When zinc orthosilicate-II is calculated with hybrid DFT (HSE06), the a is 7.045 angstrom, the lattice parameter c is 6.479 angstrom, the calculated density is 4.603 g/cm³ and the mean nearest-neighbour distance is 1.733 angstrom. In the lab, it shows a = 7.007, c = 6.464 Å (diffraction structure refinement). In the lab, Zn2SiO4 (willemite, R-3) shows a density of 3.9 g/cm³.
We ran DFT (r2SCAN) on triclinic Mg₂Pb₂SbPAs₂ (#1) and found that its a is 6.201 angstrom, its lattice constant b is 6.232 angstrom, its lattice parameter c is 12.44 angstrom, its calculated density is 5.290 g/cm³ and its mean nearest-neighbour distance is 2.635 angstrom.